| crystal | space group | functional | result | expt. |
|---|---|---|---|---|
| aluminum niobate (AlNbO4) | I41md, no. 109 | r²SCANh | calculated least direct gap 3.50 eV; density 4.98 g/cm³; energy above competing phases 59 meV/atom | - |
| PbCs2Ge | I-4c2, no. 120 | HSE06 | calculated least direct gap 1.21 eV; calculated band gap with spin-orbit coupling 1.07 eV | - |
| Pb3Sb4O9 | R3 | HSE06 | calculated least direct gap 3.04 eV; calculated band gap with spin-orbit coupling 2.79 eV; density 6.71 g/cm³; energy above competing phases 48 meV/atom | - |
| TiZrPbCaO6 | P21, no. 4 | r²SCANh | calculated least direct gap 3.97 eV; density 6.24 g/cm³ | - |
| RuPo2 | Pnnm, no. 58 | HSE06 | calculated least direct gap 0.97 eV | - |
| KGa4AlSnP6 | P3m1 | HSE06 | calculated least direct gap 1.35 eV; density 3.71 g/cm³; energy above competing phases 24 meV/atom | - |
| RuTiYO6 | P312, no. 149 | HSE06 | calculated least direct gap 2.71 eV; calculated band gap with spin-orbit coupling 2.67 eV | - |
| SnTiRu2 | I4/mmm, no. 139 | HSE06 | calculated least direct gap 1.03 eV | - |
| orthorhombic barium disilicide | - | HSE06 | calculated least direct gap 1.37 eV; calculated band gap with spin-orbit coupling 1.25 eV; density 3.68 g/cm³; energy above competing phases -23 meV/atom | band gap 1.3 eV, density 3.68 g/cm³ (orthorhombic BaSi2 type); BaSi2 (Pnma): smallest direct gap 1.39 eV (film, 500 nm, 295 K, direct absorption edge from photocurrent spectrum) |
| HgTe2 | P3221, no. 154 | HSE06 | calculated least direct gap 1.44 eV | - |
| BeSi4O9 | Cccm | HSE06 | calculated least direct gap 6.93 eV; density 2.68 g/cm³; energy above competing phases 109 meV/atom | - |
| SnGa3NaP4 | P3m1, no. 156 | HSE06 | calculated least direct gap 1.79 eV | - |
| ScAsO3 | R-3, no. 148 | HSE06 | calculated least direct gap 4.82 eV | - |
| LaAlS3 | Pnma | HSE06 | calculated least direct gap 1.46 eV | - |
| SnMgAsP | Pna21, no. 33 | HSE06 | calculated least direct gap 1.69 eV | - |
| Mn2NiCuO6 | P1, no. 1 | r²SCAN+U | calculated least direct gap 0.28 eV | - |
| MgGe3Te4 | R-3m, no. 166 | HSE06 | calculated least direct gap 0.92 eV | - |
| ordered SnSe0.75S0.25 | R-3m, no. 166 | HSE06 | calculated least direct gap 0.41 eV | SnSe0.75S0.25 (alloy, Pnma): band gap 0.99 eV (77 K) |
| Sn2Cu2Pt8Y5Lu5Sb8 | I-4, no. 82 | HSE06 | calculated least direct gap 0.48 eV | - |
| SnN2 | Pa-3 | HSE06 | calculated least direct gap 2.61 eV | - |
| magnesite (magnesium carbonate) | - | HSE06 | calculated least direct gap 7.58 eV | - |
| PH2F3 | Imm2, no. 44 | HSE06 | calculated least direct gap 8.13 eV | - |
| BeGa2O4 | Pnma | HSE06 | calculated least direct gap 4.93 eV | - |
| lithium chromium oxide (LiCrO2) | Fd-3m, no. 227 | r²SCAN+U | calculated least direct gap 3.43 eV | - |